Simulation summary

Within HSE06, HfZr2Co3Ni3Ga3 (Imm2) is found to have a net magnetization of 0.50 μB/atom.
Within r²SCAN+D3(BJ), Zn5HgS3Se3 (#156) is found to have a computed Eg of 1.29 eV.
SnAg2BeTe4 (#121) ([100]–[001] shear strain: +1.5%) was studied in r²SCAN+D3(BJ)-ATM, where its computed Eg equals 0.00 eV.
Cs2K2Cd4AsP3 (Cm) was studied in PBEsol, where its G_VRH equals 19.95 GPa, its Young's modulus (Voigt–Reuss–Hill average) equals 49.33 GPa, its highest phonon frequency at q = 0 for the cell used in the calculation equals 297.3 cm⁻¹, its formation energy referenced to the P-3m1 phases of CsKCd2P2 and CsKCd2As2 equals 2.240 meV/atom, its Poisson's ratio (Voigt–Reuss–Hill average) equals 0.236 and its longitudinal sound speed in the polycrystalline material equals 3.603 km/s.
Within PBEsol+DMFT, InAuNi2 (#123) is found to have a max. long-lived d moment (PM state) of 0.089 μ_B, a maximum short-time (τ = 0) d-shell moment of 0.977 μ_B and a quasiparticle mass enhancement of 1.482.
Ga2Ni3Ba (#191) was studied in PBEsol, where its electronic density of states near the Fermi level (within about 0.2 eV) equals 0.386 states/eV per atom, its G_VRH equals 48.94 GPa, its Young's modulus (Voigt–Reuss–Hill average) equals 126.9 GPa, its elastic constant C11 equals 157.0 GPa, its elastic constant C12 equals 60.95 GPa and its elastic constant C13 equals 79.10 GPa.
Pt2Ni2W (#12) was studied in PBEsol, where its bulk modulus B equals 286 GPa.
Within HSE06, Pt5Rh (#65) is found to have a ΔHf of 0.00 eV atom⁻¹.
distrontium stannate (#64) was studied in rigid-ion Morse (force field) (remark: doubtful; without LO-TO splitting), where its top zone-centre optical mode equals 871 cm⁻¹.
Within LDA, ZnCd2MgTe4 (#111) is found to have a hole conductivity effective mass (directional harmonic mean) of 0.194 m₀.
KMgCuSe2 (P2/c) (at 2 GPa) was studied in HSE06, where its computed Eg equals 3.16 eV.
CsCl-type ruthenium monoaluminide was studied in PBEsol+DMFT, where its max. long-lived d moment (PM state) equals 0.147 μ_B, its maximum short-time (τ = 0) d-shell moment equals 1.407 μ_B and its quasiparticle mass enhancement equals 1.204.
Within PBEsol, Ti3Nb2HfN6 (#149) (same cell size and shape as HfNb2Mo3N6) is found to have a ⟨dNN⟩ of 2.175 Å and an average distance from the Ti site to its 6 nearest neighbors of 2.180 Å.
AsSeCl (#186) was studied in LDA (remark: doubtful), where its total (electronic + ionic) dielectric constant equals 33.3.
Within mBEEF, tetragonal strontium zirconium oxide (#140) is found to have a cell volume per atom of 14.0 Å3/atom. Experimentally, SrZrO3 (Pnma) has a volume of 13.79 Å³/atom (diffraction).
BeSe (P42/mnm) was studied in mBJ, where its computed smallest direct gap equals 4.217 eV. Experiment gives BeSe (zincblende, F-43m) a smallest direct gap of 5.5 eV (direct gap at zone centre).
Within PET-OMAD-S (machine-learned potential), lithia (#136) (+1% equibiaxial strain in (001)) is found to have a strain energy Es of 0.768 meV/atom and an average of the two in-plane principal stresses (tension taken as positive) of 1.301 GPa.
Ac4AsPH4Br2 (#12) was studied in r²SCAN+D3(BJ)-ATM, where its CBM effective mass equals 0.38 m₀.
Within PET-OMat-S (machine-learned potential), Zr2Co2Ag (Immm) (+0.75% biaxial strain in the (001) plane) is found to have a lowest zone-center optical phonon frequency (negative if imaginary) of 105.7 cm⁻¹.
Ba2TiSnO6 (Amm2) was studied in HSE06, where its lattice parameter along the a axis equals 8.044 Å, its lattice parameter b equals 5.786 Å, its lattice parameter c equals 5.816 Å, its calculated density equals 6.591 g/cc and its ⟨dNN⟩ equals 2.118 Å.
Within r²SCAN+D3(BJ), TaK3S2Se2 (#42) (same cell size and shape as Rb3TaS2Se2) is found to have a direction-averaged optical dielectric constant of 3.424 and a polarization-averaged long-wavelength refractive index of 1.850.
CoRu7 (Fm-3m) was studied in PET-OMat-S (machine-learned potential), where its longitudinal sound speed in the polycrystalline material equals 6.507 km/s, its transverse elastic wave velocity in the polycrystal equals 3.736 km/s and its Debye temperature from elastic constants equals 519.6 K.
AuAgNa2F4 (#6) was studied in HSE06 (remark: doubtful: it includes the strain energy of another functional's geometry), where its ΔHf equals -1.74 eV atom⁻¹.
Within HSE06, chalcopyrite zinc silicon nitride is found to have a computed smallest direct gap of 4.768 eV, a hole conductivity effective mass (directional harmonic mean) of 1.106 m₀, a G_VRH of 128.5 GPa, a Young's modulus (Voigt–Reuss–Hill average) of 321.9 GPa, an elastic constant C11 of 330.8 GPa and an elastic constant C12 of 144.8 GPa.